Simulation summary

Calculations on NiAuPtFe (Pmmm, no. 47) with DFT (PBE) yield a volume of 14.2 Å³ per atom. Calculations on BiPbMnBa (Imm2, no. 44) (+2.4% uniaxial strain along [001]) with PET-OMat-S (machine-learned potential) (remark: doubtful: it relaxed to a cell whose proportions differ from the given one's by over 8%) yield a volume of 33.7 Å³ per atom. Calculations on 3R-GaSe (-0.8% biaxial strain in the (0001) plane) with SevenNet-0+D3(BJ) (machine-learned potential) yield a volume of 24.5 Å³ per atom. When unstrained GaSe (P63/mmc) is measured, the volume is 24.13 Å³/atom (diffraction). Calculations on RuScAl2O6 (R3) with DFT (PBEsol) yield a volume of 9.7 Å³ per atom. Calculations on Ge4S3Se (R-3m) (at 1.5 GPa) with PET-OMat-S (machine-learned potential) yield a volume of 20.3 Å³ per atom. With DFT (PBEsol), we obtain for PbLi$_{4}$N$_{2}$ (I4$_{1}$/amd, no. 141) a volume of 13.6 Å³ per atom. Calculations on SnO$_{2}$ (P6$_{2}$22, no. 180) with r2SCAN meta-GGA yield a volume of 22.7 Å³ per atom. Experiment gives SnO2 (P42/mnm) a volume of 11.92 Å³/atom (diffraction). Calculations on W$_{3}$Hf$_{2}$N$_{5}$ (I4/mmm, no. 139) with rSCAN yield a volume of 10.7 Å³ per atom. Calculations on AlLuO$_{3}$ (I4/mcm, no. 140) with DFT (PBEsol) yield a volume of 9.7 Å³ per atom. Calculations on AlTa$_{8}$TiC$_{6}$ (P$\bar{6}$m2, no. 187) (+2.4% biaxial strain in the (0001) plane) with DFT (PBEsol) yield a volume of 13.2 Å³ per atom. Calculations on SiC (P63mc) (+1.6% biaxial strain in the (0001) plane) with Tersoff (force field) yield a volume of 10.4 Å³ per atom. When unstrained SiC (24-layer polytype, R3m) is measured, the volume is 10.37 Å³/atom (diffraction). With r2SCAN meta-GGA, we obtain for Mg$_{6}$Sb$_{3}$As (R$\bar{3}$m, no. 166) a volume of 27.4 Å³ per atom.